Computed values

r2SCAN gives Co2PdSi2 in P4/mbm (-1.2% biaxial strain in the (100) plane) a lattice constant c of 2.594 Å, a density of 8.185 g/cm³, a mean distance to the nearest neighbour of 2.356 Å, a shortest distance from Si to its first shell of neighbours of 2.320 Å, a longest distance from Si to its first shell of neighbours of 2.833 Å and a strain normal to the (100) plane of 1.050 %. PBEsol gives Nb2CoIrNi8 in P-4m2 (-1.6% uniaxial strain along [100]) a lattice constant c of 6.583 Å, a density of 10.80 g/cm³, a mean distance to the nearest neighbour of 2.416 Å, a shortest distance from Nb to its first shell of neighbours of 2.679 Å, a longest distance from Nb to its first shell of neighbours of 2.856 Å and a mean transverse strain of 0.462 %. HSE06 gives Ga2Se2Te in I4_1md (+1% biaxial strain in the (100) plane) a lattice constant c of 10.99 Å, a density of 4.724 g/cm³, a mean distance to the nearest neighbour of 2.462 Å, a shortest distance from Ga to its first shell of neighbours of 2.435 Å, a longest distance from Ga to its first shell of neighbours of 2.572 Å and a strain normal to the (100) plane of -0.332 %. When unstrained Ga2Se2Te (I41md) is measured, a = 7.261, c = 10.72 Å (diffraction). PBEsol predicts that Co4Cu3 in I4/mmm (-2% uniaxial strain along [100]) has a lattice constant c of 24.62 Å, a density of 9.419 g/cm³, a mean distance to the nearest neighbour of 2.411 Å, a shortest distance from Cu to its first shell of neighbours of 2.453 Å, a longest distance from Cu to its first shell of neighbours of 2.527 Å and a mean transverse strain of 0.652 %.